We ran HSEsol on KTP-type thallium titanyl phosphate and found that its cell length a is 12.850 Å, its b lattice parameter is 6.445 Å and its cell length c is 10.485 Å. In the lab, it shows a = 12.906, b = 6.468, c = 10.519 Å (293 K, diffraction, on the paper's own axes).
When Pb₂V₃O₁₈Se₅ [Pnma, No. 62] is calculated with r2SCAN+U, the atomic volume is 14.8 Å³/atom. In experiments on Pb2V3O18Se5 (Pnma), the volume is 14.74 Å³/atom (293 K, diffraction).